DFT results

Al₃As₂P (Cmc2₁) / HSEsol / calculated band gap: 2.42 eV
1T-HfS₂ (P3̄m1), two-dimensional structure, 3-layer / LAK / calculated band gap: 1.83 eV; vs observed: HfS2 (P-3m1): band gap = 2.06 eV (an indirect gap, at 20 K, by optical transmittance and thermoreflectance, on a single crystal)
NaLiTaNbS₆ (R3) / PBE / calculated band gap: 0.93 eV
LiI(110) (Fm3̄m), 8.5 Å thick film / HSE06@PBE / calculated band gap: 4.66 eV; vs observed: bulk LiI (rock salt, Fm-3m): band gap = 6.1 eV (mostly low-temperature values)
Al₂CS(112̄0) (R3m), 10.4 Å thick film / PBEsol / calculated band gap: 0.89 eV
ZrSnS₄ (P2/m), two-dimensional structure, 3-layer / PBE+D3(BJ) / calculated band gap: 0.18 eV
ZrO₂(010) (Pnma), 8.0 Å thick film / PBEsol / calculated band gap: 4.63 eV; vs observed: bulk ZrO2 (phase not stated): band gap = 5.8 eV
Ga2AlN3 (Imm2), (010) surface, 9.5 Å film / HSE06@PBE / calculated band gap: 3.18 eV; vs observed: Ga2AlN3 (alloy, P63mc): band gap = 4.09 eV (film, photoluminescence peak)
ordered Sn₀.₇₅Ge₀.₂₅Se₂ (P2/m), two-dimensional structure, 1 monolayer / HSE06@PBE / calculated band gap: 1.10 eV
rhombohedral CrBr₃, two-dimensional structure, 1 monolayer / HSEsol / calculated band gap: 3.02 eV; vs observed: bulk CrBr3 (R-3): optical gap = 1.68 eV (4.2 K, optical absorption)
NiZnSn₂ (P3̄m1) / PBE / calculated band gap: 0.00 eV
SrPbTe₂(112̄0) (R3̄m), 9.4 Å thick film / PBE / calculated band gap: 1.62 eV